Computed values

r²SCAN run on Al0.75Sc0.25N in the layered hexagonal phase constrained flat, with anion-site O at 6.25% and compensating cation vacancies at 2.08% of cation sites, εxx = εyy = -3% referred to the wurtzite phase's (0001) plane, one SQS realization, Al35Sc12N45O3 (remark: not checked against measurements) finished: lattice parameter a = 3.128 Å, c-axis length = 4.712 Å
LDA run on wurtzite ZnS with 50% Cd on the cation sublattice, stress-free, Zn24Cd24S48 SQS supercell, one configuration (remark: not checked against measurements) finished: lattice parameter a = 3.903 Å, c-axis length = 6.387 Å
GGA-PBEsol run on Sr-Ti co-doped wurtzite GaN with 25% Sr and 25% Ti on the cation sites, stress-free, Ga24Sr12Ti12N48 SQS supercell, one configuration (remark: not checked against measurements) finished: lattice parameter a = 3.409 Å, c-axis length = 5.343 Å
RPBE run on zinc sulfide (ZnS) in F-43m finished: lattice parameter a = 5.513 Å; vs lab value: a = 5.409 Å (sphalerite (zinc blende))
r2SCAN+rVV10 run on Y,Mo-codoped polar orthorhombic HfO2 (Pca2₁) with 12.5% Y and 6.25% Mo on the cation sites, stress-free, Hf26Y4Mo2O64 SQS supercell, one configuration (remark: not checked against measurements) finished: lattice parameter a = 5.275 Å, b-axis lattice parameter = 5.055 Å, c-axis length = 5.076 Å
GGA-PBEsol run on zirconium-doped, cation-deficient AlN, hexagonal BN-like polymorph with planarity enforced, 6.25% dopant and 2.08% compensating vacancies on cation sites, εxx = εyy = +1% referred to the wurtzite phase's (0001) plane, one SQS realization, Al44Zr3N48 (remark: not checked against measurements) finished: lattice parameter a = 3.189 Å, c-axis length = 4.382 Å
r2SCAN+rVV10 run on Sr-Si co-doped h-BN-like AlN (12.5% Sr, 12.5% Si of cation sites), constrained to be planar, stress-free, Al36Sr6Si6N48 SQS supercell, one configuration (remark: not checked against measurements) finished: lattice parameter a = 3.388 Å, c-axis length = 4.321 Å
GGA-PBEsol run on perovskite-type BaTiO3 co-doped on the Ti sublattice with 1 Mg and 1 W per 8 formula units, minimum-energy configuration among those sampled, fully optimized, Cm symmetry, a ≤ b ≤ c in pseudocubic notation (remark: not checked against measurements) finished: lattice parameter a = 3.995 Å, unit cell parameter b = 3.995 Å, cell length c = 4.026 Å, volume per f.u. = 64.25 Å³, average bond angle at anions shared by neighboring octahedra = 174.4 °, maximum deviation of the cell angles from 90° = 0.1 °
LDA run on Mg-Zr co-doped h-BN-like GaN (16.7% Mg, 16.7% Zr of cation sites), constrained to be planar, εxx = εyy = +2% referred to the wurtzite phase's (0001) plane, one SQS realization, Ga32Mg8Zr8N48 (remark: not checked against measurements) finished: lattice parameter a = 3.326 Å, c-axis length = 4.699 Å
GGA-PBEsol run on zb-AlN supercell with Mg substituted at 12.5% of the cation positions and 4.17% of the N positions emptied to compensate, stress-free, Al42Mg6N46 SQS supercell, one configuration (remark: not checked against measurements) finished: lattice parameter a = 4.432 Å
LDA run on anatase TiO2 with 3 B for Ti and 1 interstitial B in 12 formula units, lowest arrangement found, stress-free, space group P1, the ideal anatase cell's axes a ≤ b (remark: not checked against measurements) finished: lattice parameter a = 3.715 Å, unit cell parameter b = 3.753 Å, cell length c = 9.692 Å, volume per f.u. = 33.77 Å³, maximum deviation of the cell angles from 90° = 1.3 °
LDA run on Cd-doped layered hexagonal ZnO (25% of cation sites, layers held flat), εxx = εyy = +3% referred to the wurtzite phase's (0001) plane, one SQS realization, Zn36Cd12O48 (remark: not checked against measurements) finished: lattice parameter a = 3.376 Å, c-axis length = 4.690 Å
r²SCAN run on layered hexagonal (held flat) ZnS with Mg on 8.33% of the cation sites, stress-free, one quasi-random Zn44Mg4S48 cell (remark: not checked against measurements) finished: lattice parameter a = 3.961 Å, c-axis length = 5.924 Å
GGA-PBEsol run on layered hexagonal (held flat) GaN with Ca on 16.7% of the cation sites and Zr on 16.7% of the cation sites, clamped to the wurtzite phase's (0001) plane at +2% biaxial strain, one quasi-random Ga32Ca8Zr8N48 cell (remark: not checked against measurements) finished: lattice parameter a = 3.423 Å, c-axis length = 4.827 Å
GGA-PBEsol run on Mn-doped layered hexagonal ZnO (25% of cation sites, layers held flat), stress-free, Zn36Mn12O48 SQS supercell, one configuration (remark: not checked against measurements) finished: lattice parameter a = 3.454 Å, c-axis length = 4.473 Å
r2SCAN+rVV10 run on Mg-Ti co-doped h-BN-like GaN (16.7% Mg, 16.7% Ti of cation sites), constrained to be planar, εxx = εyy = +2% referred to the wurtzite phase's (0001) plane, one SQS realization, Ga32Mg8Ti8N48 (remark: not checked against measurements) finished: lattice parameter a = 3.293 Å, c-axis length = 4.657 Å
r2SCAN+rVV10 run on layered hexagonal (held flat) AlN with Ca on 25% of the cation sites and Ge on 25% of the cation sites, stress-free, one quasi-random Al24Ca12Ge12N48 cell (remark: not checked against measurements) finished: lattice parameter a = 3.465 Å, c-axis length = 4.433 Å
r²SCAN run on zinc blende Zn0.67Mg0.33O with Sn on 4.17% of the cation sites and compensating vacancies on 4.17% of the cation sites, stress-free, one quasi-random Zn28Mg16Sn2O48 cell (remark: not checked against measurements) finished: lattice parameter a = 4.581 Å
r2SCAN+rVV10 run on perovskite-type BaZrO3 co-doped on the Zr sublattice with 1 Mg and 2 Nb per 8 formula units, most stable configuration found, fully relaxed, P4/m symmetry, pseudocubic a ≤ b ≤ c (remark: not checked against measurements; its symmetry isn't settled) finished: lattice parameter a = 4.144 Å, unit cell parameter b = 4.161 Å, cell length c = 4.161 Å, volume per f.u. = 71.75 Å³, average bond angle at anions shared by neighboring octahedra = 179.8 °
r²SCAN run on Be-Ti co-doped h-BN-like GaN (4.17% Be, 4.17% Ti of cation sites), constrained to be planar, stress-free, Ga44Be2Ti2N48 SQS supercell, one configuration (remark: not checked against measurements) finished: lattice parameter a = 3.285 Å, c-axis length = 4.756 Å
GGA-PBEsol run on zinc-blende AlN co-doped with 2.08% Ca on the cation sublattice and 2.08% O on the anion sublattice, stress-free, Al47CaN47O SQS supercell, one configuration (remark: not checked against measurements) finished: lattice parameter a = 4.392 Å
LDA run on rutile TiO2 with 4 Ti replaced by Sb, plus 1 Ti vacancy, per 12 formula units, lowest arrangement found, stress-free, space group Pmm2, the ideal rutile cell's axes a ≤ b (remark: not checked against measurements; the rutile cell can't hold a distortion that may lower it) finished: lattice parameter a = 4.594 Å, unit cell parameter b = 4.594 Å, cell length c = 2.997 Å, volume per f.u. = 31.63 Å³, maximum deviation of the cell angles from 90° = 0.2 °
GGA-PBEsol run on polar Pca2₁ HfO2 with cation-site Y and anion-site H fractions of 6.25% and 3.12% respectively, stress-free, Hf30Y2O62H2 SQS supercell, one configuration (remark: not checked against measurements) finished: lattice parameter a = 5.236 Å, b-axis lattice parameter = 5.031 Å, c-axis length = 5.062 Å
LDA run on rock salt Al0.75Sc0.25N with As on 8.33% of the anion sites, stress-free, one quasi-random Al36Sc12N44As4 cell (remark: not checked against measurements) finished: lattice parameter a = 4.287 Å
GGA-PBEsol run on (100) TiO2/SnO2 SL (anatase), 2 and 2 cation planes in turn, stress-free, space group Pmna, the ideal anatase cell's axes (remark: not checked against measurements) finished: lattice parameter a = 3.850 Å, unit cell parameter b = 3.922 Å, cell length c = 9.995 Å, volume per f.u. = 37.73 Å³
r2SCAN+rVV10 run on wurtzite ZnS with Ca on 25% of the cation sites, stress-free, one quasi-random Zn36Ca12S48 cell (remark: not checked against measurements) finished: lattice parameter a = 3.964 Å, c-axis length = 6.275 Å
r2SCAN+rVV10 run on Gd-doped layered hexagonal GaN (33.3% of cation sites, layers held flat), εxx = εyy = -3% referred to the wurtzite phase's (0001) plane, one SQS realization, Ga32Gd16N48 (remark: not checked against measurements) finished: lattice parameter a = 3.302 Å, c-axis length = 5.981 Å
HSE06 run on polar orthorhombic (Pca21) ZrO2 with Mg on 3.12% of the cation sites, compensating vacancies on 1.56% of the O sites and uncompensated vacancies on 1.56% of the O sites, stress-free, one quasi-random Zr31MgO62 cell (remark: not checked against measurements) finished: lattice parameter a = 5.254 Å, b-axis lattice parameter = 5.053 Å, c-axis length = 5.087 Å
r²SCAN run on CrSi2 in P6222, C40 structure finished: lattice parameter a = 4.366 Å, unit cell dimension c = 6.313 Å; vs lab value: a = 4.43, c = 6.36 Å (C40)
r2SCAN+rVV10 run on layered hexagonal (held flat) GaN with Mg on 16.7% of the cation sites and Si on 16.7% of the cation sites, clamped to the wurtzite phase's (0001) plane at -2% biaxial strain, one quasi-random Ga32Mg8Si8N48 cell (remark: not checked against measurements) finished: lattice parameter a = 3.102 Å, c-axis length = 5.272 Å
LDA run on Sr/Ge co-doped zinc-blende GaN (4.17% Sr and 4.17% Ge, as fractions of cation sites), stress-free, Ga44Sr2Ge2N48 SQS supercell, one configuration (remark: not checked against measurements) finished: lattice parameter a = 4.495 Å
r2SCAN+rVV10 run on Na-Al co-doped h-BN-like ZnO (8.33% Na, 8.33% Al of cation sites), constrained to be planar, stress-free, Zn40Na4Al4O48 SQS supercell, one configuration (remark: not checked against measurements) finished: lattice parameter a = 3.436 Å, c-axis length = 4.374 Å